formula  space group  case  method  result  experiment
intermetallic Fe₃Co₂Mn  P4/mmm, tetragonal  -1% biaxial strain in the (001) plane  PBE  unit cell dimension a 2.803 Å; lattice parameter c 8.635 Å; ρ_calc 8.332 g/cc; mean nearest-neighbour (NN) spacing 2.445 Å; shortest Mn–neighbor distance in the first coordination shell 2.443 Å; distance from manganese to the furthest atom in its first coordination sphere 2.443 Å  -
Au3InSb  P2/m  -1.5% uniaxial strain along [001]  PBEsol  unit cell dimension a 5.903 Å; b-axis length 4.837 Å; lattice parameter c 7.537 Å; ρ_calc 12.78 g/cc; mean nearest-neighbour (NN) spacing 2.765 Å; shortest In–neighbor distance in the first coordination shell 2.720 Å  -
intermetallic Ta₂NbWAl₁₂  Pmmm, orthorhombic  at 5 GPa  PBEsol  unit cell dimension a 3.786 Å; b-axis length 7.537 Å; lattice parameter c 8.355 Å; ρ_calc 6.702 g/cc; mean nearest-neighbour (NN) spacing 2.666 Å; shortest W–neighbor distance in the first coordination shell 2.654 Å  -
CoNiO₂ (cobalt nickel oxide)  P2/m, monoclinic  -2.4% biaxial strain in the (001) plane  LDA  unit cell dimension a 2.928 Å; b-axis length 2.699 Å; lattice parameter c 4.191 Å; ρ_calc 7.502 g/cc; mean nearest-neighbour (NN) spacing 1.991 Å; shortest Co–neighbor distance in the first coordination shell 1.991 Å  -
Pt₂Si (platinum silicide)  P6₃/mmc, hexagonal  at 3 GPa  PBE  unit cell dimension a 4.075 Å; ρ_calc 15.50 g/cc; mean nearest-neighbour (NN) spacing 2.509 Å; shortest Si–neighbor distance in the first coordination shell 2.353 Å; distance from silicon to the furthest atom in its first coordination sphere 2.353 Å; volumetric strain -1.677 %  Pt2Si (I4/mmm) at ambient pressure: density = 16.268 g/cm³ (X-ray)
WMoS₄ (tungsten molybdenum sulfide)  P6̄m2, hexagonal  +3% biaxial strain in the (0001) plane  PBE+D3(BJ)  unit cell dimension a 3.245 Å; lattice parameter c 11.98 Å; ρ_calc 6.201 g/cc; mean nearest-neighbour (NN) spacing 2.425 Å; shortest Mo–neighbor distance in the first coordination shell 2.422 Å; distance from molybdenum to the furthest atom in its first coordination sphere 2.422 Å  -
Cd₄SiS₆  Cc, monoclinic  -  PBEsol  unit cell dimension a 12.31 Å; b-axis length 7.035 Å; lattice parameter c 12.32 Å; ρ_calc 4.455 g/cc; mean nearest-neighbour (NN) spacing 2.339 Å; lattice angle β of the conventional cell 110.5 °  a = 12.31, b = 7.041, c = 12.336 Å (diffraction structure determination, on the paper's own axes), density = 4.41 g/cm³ (monoclinic, direct density measurement)
Mn2PCl  Cm  -  PBE  unit cell dimension a 6.818 Å; b-axis length 3.506 Å; lattice parameter c 6.303 Å; ρ_calc 3.900 g/cc; mean nearest-neighbour (NN) spacing 2.359 Å; lattice angle β of the conventional cell 94.88 °  -